We ran PET-OMat-S (machine-learned potential) on MoPt2-type VPt2 [Immm] and found that its formation energy per atom is -0.56 eV atom⁻¹. In experiments on it, the formation enthalpy is -111.6 kJ/mol, or -0.3856 eV/atom (direct synthesis calorimetry at 1473 K).

We ran SOGGA11-X on Cd1 Na2 S3 Se1 Si1 [Cmm2] and found that its computed band gap is 5.17 eV.

We ran r2SCAN+rVV10 on Cu3 Nb2 S8 [P-3m1] (lattice fixed to that of Pd3Nb2S8) and found that its highest spin magnetic moment among all atomic sites is 0.339 μB.

We ran SG4 on Pb3 Se7 Zn4 [Cm] (remark: doubtful: it includes the strain energy of another functional's geometry) and found that its formation energy per atom is -0.42 eV atom⁻¹.

We ran TM on ordered Al0.5Ga0.5Te [Cm] (remark: doubtful) and found that its electron band mass is 0.28 m0.

When AgSn4 [Ccce] is calculated with PBEsol, the mass per unit volume is 7.755 g cm⁻³, the average nearest-neighbor distance is 2.860 angstrom, the unit cell dimension a is 6.517 angstrom, the b lattice parameter is 11.63 angstrom, the c is 6.582 angstrom and the mean bond length between the Ag site and its 8 nearest neighbours is 2.880 angstrom.

When Ag2 Co1 Ge1 Se4 [Pmn21] is calculated with r2SCAN (remark: not the ground state), the volume per atom is 24.4 Å^3/atom.

We ran r2SCAN on tritantalum pentanitride [Cmcm] (ε_[001] = -3%, uniaxial) and found that its unit cell dimension a is 3.918 angstrom, its b lattice parameter is 10.33 angstrom, its c is 10.00 angstrom, its mass per unit volume is 10.06 g cm⁻³, its average nearest-neighbor distance is 1.998 angstrom and its minimum distance from N to its nearest neighbors is 1.948 angstrom. Experiment gives Ta3N5 (Cmcm) a = 3.893, b = 10.264, c = 10.264 Å (diffraction, on the paper's own axes). Experiment gives unstrained Ta3N5 (Cmcm) a density of 9.85 g/cm³.

When K4 O4 Th1 [C2/m] is calculated with PBEsol, the electron band mass is 0.64 m0.

We ran r2SCAN on Ni9 Sn2 Zn1 [P4/mmm] (lattice fixed to that of Ni9ZnGa2) and found that its magnetic moment per atom is 0.15 μ_B/atom.

We ran r2SCAN+D3(BJ) on arsenic(V) chloride [P21/c] and found that its harmonic average of the effective mass of holes over crystal directions is 3.545 m0.

When In4 Ti5 [I4/mmm] is calculated with PET-OMat-S (machine-learned potential), the lowest zone-center optical phonon frequency (negative if imaginary) is -50.93 cm⁻¹.

We ran rev-vdW-DF2 on Sr2VNbO6 [C2/m] (spins ferromagnetic) (remark: doubtful: it includes the strain energy of another functional's geometry) and found that its formation energy per atom is -3.01 eV atom⁻¹.

We ran r2SCAN on TiRuNiSi3 [R3m] and found that its volume per atom is 14.7 Å^3/atom.

When O6 Si2 Zr1 [C2] is calculated with r2SCAN, the mass per unit volume is 2.921 g cm⁻³, the average nearest-neighbor distance is 1.655 angstrom, the unit cell dimension a is 9.898 angstrom, the b lattice parameter is 4.854 angstrom, the c is 5.766 angstrom and the ∠(a, c) of the conventional cell is 92.33 deg.

We ran PBEsol on Hf1 Mn4 Sc1 [P4/mmm] and found that its computed band gap is 0.00 eV.